formula; space group; system; theory; remark; result; experiment
InCdLiSe3; Cm; (010) biaxial strain, ε = +1%; r²SCAN; -; "energy relative to the unstrained cell 1.122 meV/atom; mean in-plane stress, positive in tension 0.657 GPa"; -
In5Ag8Ni; Amm2; (001) biaxial strain, ε = -1.5%; r²SCAN; -; "longest distance from Ni to its first shell of neighbours 3.063 Å; strain normal to the (001) plane 1.744 %"; -
Ge2MgS2Te; P-3m1; -; MACE-MPA-0 (machine-learned potential); without LO-TO splitting; highest zone-center phonon 248 cm-1; -
Mo5Ti3; Im-3m; same cell size and shape as V3Mo5; SevenNet-l3i5 (machine-learned potential); -; "shear modulus (Hill average) 42.26 GPa; Young's modulus (Hill average) 120.6 GPa; elastic constant C11 334.9 GPa; elastic constant C12 246.5 GPa; elastic constant C44 41.00 GPa; Poisson's ratio (Hill average) 0.427"; -
AlIn5P4Sb2; Cm; +1% uniaxial strain parallel to [010]; HSE; -; calculated band gap 0.49 eV; -
anticotunnite Li2O; -; (100) biaxial strain, ε = -1.5%; r²SCAN; -; electron effective mass 0.84 m_e; -
USrMg2O6; R-3; -; r²SCAN; -; "density 5.606 g/cm³; mean distance to the nearest neighbour 2.069 Å; lattice constant a 5.638 Å; lattice constant c 15.18 Å; mean distance from the Mg site to its 3 nearest neighbours 2.014 Å"; -
C4H6O2S2; P-1; -; HSE06+D3; -; "lattice constant a 5.291 Å; lattice constant b 5.716 Å; lattice constant c 10.65 Å; density 1.642 g/cm³; mean distance to the nearest neighbour 1.202 Å"; a = 5.291, b = 5.784, c = 10.625 Å (single crystal, 153 K, single-crystal X-ray diffraction, on the paper's own axes)